Calculated properties

PET-MAD-S 1.6 (machine-learned potential) predicts that Ca2CuO3 (calcium copper oxide) (Immm, No. 71) (+1.5% uniaxial strain parallel to [001]) has a lowest zone-center optical phonon frequency (negative if imaginary) of 163.0 cm^-1.

MACE-MPA-0 (machine-learned potential) predicts that Cd2Mg5Te7 (cadmium magnesium telluride) (R3m, No. 160) has a c44 of 10.00 GPa, a VRH Poisson's ratio of 0.344, a longitudinal sound speed in the polycrystalline material of 3.422 km/s, an isotropic aggregate V_S of 1.670 km/s and a Debye temperature from elastic wave velocities of 170.6 K.

DFT (r2SCAN) predicts that Ag2In2SeTe3 (C2, No. 5) has a calculated electronic band gap of 0.49 eV.

DFT (PBEsol) gives the Ag-Au-Al compound Ag3AuAl4 (I4mm, No. 107) an average volume per atom of 16.3 Å³/atom.

HSE12s+SOC gives Ti2SnS5Se (P3m1) a calculated electronic band gap of 0.27 eV.

LAK predicts that WSiC2 (Pmn2_1, No. 31) (remark: doubtful: it includes the strain energy of another functional's geometry) has a formation energy from the elements of 0.35 eV atom⁻¹.

DFT (LDA) predicts that LaIrZn (P-6m2) (+2.4% uniaxial strain along [1-100]) has an average volume per atom of 20.8 Å³/atom.

When IrSn2 (Fm-3m) is measured, the volume is 21.22 Å³/atom (diffraction). DFT (PBEsol) predicts that the Ir-Sn compound IrSn2 (Fm-3m, No. 225) has an average volume per atom of 21.3 Å³/atom.

DFT (r2SCAN) gives SrGa2O4 (strontium gallium oxide) (P2_1/m, No. 11) a formation energy from the elements of -2.41 eV atom⁻¹.

DFT (r2SCAN) gives KAg3ZrSe4 (potassium silver zirconium selenide) (P-43m, No. 215) (+1.6% uniaxial strain parallel to [110]) an average volume per atom of 30.3 Å³/atom.

hybrid DFT (HSE06) gives SrBiS2Cl (C2/m) an electron effective mass m* of 0.39 mₑ.

DFT (PBEsol) gives the Au-Zn-Al compound Au3Zn2Al (Cmmm, No. 65) (pressurized to 2.5 GPa) a N(E) within ~0.2 eV of E_F of 0.213 states/eV per atom.

hybrid DFT (HSE06) gives the Hf-Ti-Sn compound HfTiSn (I4mm, No. 107) an average volume per atom of 19.9 Å³/atom.

HSEsol predicts that MgLaPt2P2 (magnesium lanthanum platinum phosphide) (P-3m1, No. 164) (remark: without LO-TO splitting) has a highest Γ-point phonon frequency of 332 cm^-1.

r2SCAN+D3(BJ) gives In3TeS2 (C2/m) a formation energy from the elements of -0.64 eV atom⁻¹.

hybrid DFT (HSE06) predicts that InGaAl2N4 (indium gallium aluminum nitride) (I-4, No. 82) (+1.5% isotropic strain within the (001) plane) has a calculated smallest valence-to-conduction band gap at the same k-point of 3.201 eV.